Computed values

Within MVS, TiSi3C4 (space group Amm2) (remark: doubtful) is found to have a m$_h$* (harmonic average over directions) of 1.996 m0.
When LiAuF4 (C2/c) is measured, the volume is 12.22 Å³/atom (diffraction). Within SevenNet-l3i5 (machine-learned potential), lithium tetrafluoroaurate (space group C2/m) is found to have a V/N of 14 A^3/atom.
Within r2SCAN, Ir$_2$ZnGe (space group Fm-3m) (keeping the Ni$_2$ZnGe lattice) is found to have an electronic density of states near the Fermi level (within about 0.2 eV) of 0.340 states/eV per atom, a mean carrier speed at the Fermi energy of 4.399 10⁵ m/s, a ħω_p (directional average) of 5.637 eV and a direction-averaged ρλ of 14.81 10⁻¹⁶ Ω m².
TiAlO3 (space group R-3) was studied in PBEsol (remark: without LO-TO splitting), where its top zone-centre optical mode equals 714 cm^-1.
Within TPSS, PtIn (space group P6$_3$/mmc) is found to have a V/N of 20 A^3/atom.
Ni$_2$AuZn (space group Cmmm) was studied in r2SCAN, where its V/N equals 13 A^3/atom.
CsAgF$_2$ (space group R-3m) was studied in r2SCAN, where its lowest Γ-point phonon frequency excluding acoustic modes (imaginary reported as negative) equals 62.75 cm^-1, its one-third of the trace of the high-frequency dielectric tensor equals 2.228, its static refractive index n(0) averaged over directions equals 1.493 and its birefringence (n$_e$ − n$_o$) equals 0.007.
Within PBEsol, SnGeO$_4$ (space group Cmmm) is found to have a lowest Γ-point phonon frequency excluding acoustic modes (imaginary reported as negative) of 115.5 cm^-1.
ScIrGa (space group P-6m2) was studied in PBEsol, where its V/N equals 16 A^3/atom.
CaMg$_2$Bi$_2$ (space group P-3m1) (at a pressure of 0.5 GPa) was studied in GLLB-SC, where its theoretical minimum direct band gap equals 1.480 eV.
Experimentally, unstrained CuInS2 (I-42d) has a volume of 21.04 Å³/atom (diffraction). roquesite (copper indium sulfide) ((001)-plane biaxial strain: -3%) was studied in r2SCAN, where its V/N equals 21 A^3/atom.
CuGeTe (space group Pmn21) was studied in WC, where its formation enthalpy equals 0.0 eV atom⁻¹.
Cu$_2$CdVS$_2$Se$_2$ (space group Fmm2) (keeping the Cu$_2$CdSnS$_2$Se$_2$ lattice) was studied in r2SCAN (remark: without LO-TO splitting), where its top zone-centre optical mode equals 356 cm^-1.
Within SG4, Ta$_4$NiCo (space group I422) is found to have an electronic density of states near the Fermi level (within about 0.2 eV) of 0.937 states/eV per atom.
Hg$_5$STe$_4$ (space group R3m) was studied in r²SCAN+D4 (remark: doubtful: it includes the strain energy of another functional's geometry), where its formation enthalpy equals -0.2 eV atom⁻¹.
Within PBEsol+D3(BJ), InAl2BN4 (space group P-42m) (+2% biaxial strain in the (001) plane) is found to have an energy relative to the unstrained structure of 7.733 meV per atom and a ⟨σ$_∥$⟩ (tension positive) of 5.883 GPa.
TiTaW2 (space group Pmmm) was studied in MS-PBEl, where its electronic density of states near the Fermi level (within about 0.2 eV) equals 1.200 states/eV per atom and its mean carrier speed at the Fermi energy equals 4.589 10⁵ m/s.
PbHg2S3 (space group Cc) was studied in LDA, where its m$_h$* (harmonic average over directions) equals 0.966 m0.
Experimentally, Cs2AgBiBr6 (Fm-3m) has a band gap of 2.19 eV (double perovskite). Within GW (G0W0 from r²SCAN), cesium silver bismuth bromide double perovskite is found to have a theoretical band gap of 2.7 eV.
Within HSE06, tungsten (space group Pm-3n) ((110)-plane biaxial strain: -1.2%) is found to have an electronic density of states near the Fermi level (within about 0.2 eV) of 0.261 states/eV per atom, an energy relative to the unstrained structure of 7.861 meV per atom and a ⟨σ$_∥$⟩ (tension positive) of -6.685 GPa.
CaTaVO$_6$ (space group Cm) was studied in PBEsol+U (remark: doubtful: it includes the strain energy of another functional's geometry), where its alloy formation enthalpy from the C2/m parent compounds CaV$_2$O$_6$ and CaTa$_2$O$_6$ equals 1.756 meV per atom.
Within HSE06, Ba$_2$IrO$_4$ (space group I4/mmm) ([100]–[001] shear strain: +3.6%) is found to have an electronic density of states near the Fermi level (within about 0.2 eV) of 0.395 states/eV per atom, an energy relative to the unstrained structure of 2.756 meV per atom and a σ$_{shear}$ of 1.649 GPa.
Within HSE06, Nb$_6$WZn (space group I4/mmm) is found to have an electronic density of states near the Fermi level (within about 0.2 eV) of 0.881 states/eV per atom.
When unstrained Mo2GaC (MAX phase, P63/mmc) is measured, the band gap is 0 eV (a metal, no gap). Within HSE06, Mo$_2$GaC MAX phase (under uniaxial strain of +2% in the [1-100] direction, other dimensions fixed) is found to have a theoretical band gap of 0.0 eV.